## intermetallic Zn$_3$Cu in Pmmm
PBEsol results
volume: 13 Å³/atom

## anti-CdI2-type Ti2O in P-3m1
LDA results
volume: 12 Å³/atom

## S1 Sb2 Te2 in C2/m
r2SCAN+D3(BJ) results
volume: 30 Å³/atom

## Pb3SnSTe3 in R3m
r2SCAN results
volume: 32 Å³/atom

## MnAlSi (manganese aluminum silicide) in I4/mmm
PET-OMat-S (machine-learned potential) results
volume: 14 Å³/atom

## ScGaAlN$_3$ (scandium gallium aluminum nitride) in P3m1, -1% [1$\bar{1}$00] uniaxial strain
PBEsol results
volume: 10 Å³/atom

## Ge1 H2 Rb1 in C2
PBEsol results
volume: 24 Å³/atom

## Cd3 Se2 Te1 in Pmm2
PBEsol results
volume: 30 Å³/atom

## tetragonal bismuth oxybromide in P4/nmm
HSE06 results
remark: doubtful: it relaxed to a cell whose proportions differ from the given one's by over 8%
volume: 23 Å³/atom
experimental value: volume 20.64 Å³/atom (diffraction)

## fluorite calcium fluoride
LDA results
volume: 13 Å³/atom
experimental value: volume 13.58 Å³/atom (diffraction)

## CsYTe$_2$ (cesium yttrium telluride) in R3m
PBEsol results
volume: 38 Å³/atom

## Pt1 S2 Sn1 Te2 in P2/m
LDA results
remark: doubtful: it relaxed to a cell whose proportions differ from the given one's by over 8%
volume: 24 Å³/atom

## LaYO$_4$ (lanthanum yttrium oxide) in P1, under biaxial strain of +3% in the (010) plane
PBEsol results
volume: 14 Å³/atom

## AuScS$_2$ (gold scandium sulfide) in R$\bar{3}$m
MACE-MPA-0 (machine-learned potential) results
volume: 23 Å³/atom

## intermetallic Hf$_2$NbAg in P4/mmm
LDA results
volume: 18 Å³/atom

## Ba2 La2 O2 S2 Se1 in C2/m
PBEsol results
volume: 26 Å³/atom

## C1 Ge2 Pb1 Si2 in P3m1, under biaxial strain of +2% in the (11$\bar{2}$0) plane
r2SCAN+rVV10 results
volume: 21 Å³/atom

## PdF3 in R-3c
BLYP results
volume: 14 Å³/atom
experimental value: volume 12.78 Å³/atom (diffraction)

## Sr$_3$Sc$_2$O$_6$ (strontium scandium oxide) in I4/mmm, under biaxial strain of +2.4% in the (001) plane
vdW-DF3-opt1 results
volume: 15 Å³/atom

## Cd3 Hg1 S3 Te1 in Pc
PBEsol results
volume: 27 Å³/atom

## La4 S1 Se5 in Pm
PET-MAD-S 1.6 (machine-learned potential) results
volume: 30 Å³/atom

## AgAlS$_2$ (silver aluminum sulfide) in P3m1, under biaxial strain of -1% in the (10$\bar{1}$0) plane
HSE06 results
volume: 18 Å³/atom
experimental value: unstrained AgAlS2 (P3m1): volume 18.14 Å³/atom (diffraction)

## intermetallic MgAuAl in F$\bar{4}$3m
optB88-vdW results
volume: 20 Å³/atom

## Cu1 In2 P1 Se2 in I$\bar{4}$m2, under 2 GPa
HSE06 results
volume: 24 Å³/atom

## TlPbBr3 in R3c
LDA results
volume: 35 Å³/atom

## Ag$_2$CdI$_4$ (silver cadmium iodide) in I$\bar{4}$2m
BEEF-vdW results
volume: 42 Å³/atom

## CuAu-type silver indium sulfide
PET-OMat-S (machine-learned potential) results
volume: 25 Å³/atom
experimental value: AgInS2 (R-3m): volume 19.76 Å³/atom (diffraction)

## PbSi$_5$ (lead silicide) in Imm2
PET-OMAD-S (machine-learned potential) results
volume: 23 Å³/atom

## intermetallic CaZnPb in P6$_3$mc, under 0.5 GPa
r2SCAN results
volume: 25 Å³/atom

## TiTa$_2$N (titanium tantalum nitride) in P4/nmm
PBEsol results
volume: 14 Å³/atom

## Cd3Hg2S4Te in Imm2, at 4 GPa
PBEsol results
volume: 25 Å³/atom

## MgAs2 in I4122
r2SCAN results
volume: 24 Å³/atom